Sn₂Rh in Fm3̄m, No. 225 was studied in DFT (LDA) (remark: doubtful), where its density of states within about 0.4 eV of the Fermi level equals 0.419 states/eV per atom.

InCd₂PN₄ in Pmn2₁, No. 31 was studied in DFT (PBEsol), where its shear modulus (Hill average) equals 60.36 GPa, its Young's modulus (Hill average) equals 159.9 GPa, its Poisson's ratio (Hill average) equals 0.324, its longitudinal speed of sound in a polycrystal equals 5.894 km/s and its transverse speed of sound in a polycrystal equals 3.006 km/s.

Within DFT (r2SCAN), Al₄GaAuSc in P4/mmm, No. 123 is found to have a resistivity from phonons at 300 K (in the basal plane) of 20.65 μΩ cm, a resistivity from phonons at 300 K (along c) of 35.61 μΩ cm, an electron-phonon coupling constant λ of 0.565 and an electrons' mean free path at 300 K of 7.298 nm.

NaGe2H3O5 in P1 was studied in DFT (PBEsol), where its mean electron effective mass equals 0.50 m_e.

IrFe₄ in I4/m, No. 87 was studied in HISS, where its net magnetic moment equals 2.57 μB/atom.

Ir₄NbMg₃ in P4/mmm, No. 123 was studied in PBEsol+SOC (remark: doubtful: it includes the strain energy of another functional's geometry), where its formation energy equals -0.43 eV/atom.

Within PET-OMAD-S (machine-learned potential), PbZn₂SrTeSe₃ in Pm, No. 6 is found to have a formation energy of -0.81 eV/atom.

Bi₂BeCs₄ in R3̄m, No. 166 was studied in PET-OMat-S (machine-learned potential), where its bulk modulus equals 8 GPa.

AgGaSeTe in Cc (at 6 GPa) was studied in hybrid DFT (HSE06), where its volume equals 25.3 Å³/atom.

Within MS-B86bl, WMoN in Pmmn, No. 59 is found to have a volume of 12.0 Å³/atom.

CuMo₂Ti₃ in P4/mmm, No. 123 was studied in PET-OMat-S (machine-learned potential) (remark: without LO-TO splitting), where its highest zone-center phonon frequency equals 282 cm-1.

In the lab, unstrained CdS (F-43m) shows a volume of 24.81 Å³/atom (diffraction). Within mBEEF, rock-salt CdS in Fm-3m (+4.5% uniaxial strain along [001]) is found to have a volume of 21.1 Å³/atom.

Within SOGGA, In2Al2N3As in Pm (-2% biaxial strain in the (001) plane) is found to have a density of states within about 0.2 eV of the Fermi level of 0.141 states/eV per atom, an energy relative to the unstrained cell of 8.362 meV/atom and a mean in-plane stress, positive in tension of -4.312 GPa.

Within hybrid DFT (HSE06), InMgCaNaBr₆ in R3, No. 146 is found to have a calculated smallest direct gap of 4.095 eV and a hole mass (harmonic mean over directions) of 2.888 m_e.

CdHgZnS3 in Pmm2 was studied in Stillinger-Weber (force field), where its bulk modulus equals 68 GPa.

CsRbCaCl4 in I4mm (+2.4% biaxial strain in the (001) plane, other dimensions held) was studied in DFT (r2SCAN), where its energy relative to the unstrained cell equals 5.861 meV/atom and its mean in-plane stress, positive in tension equals 1.053 GPa.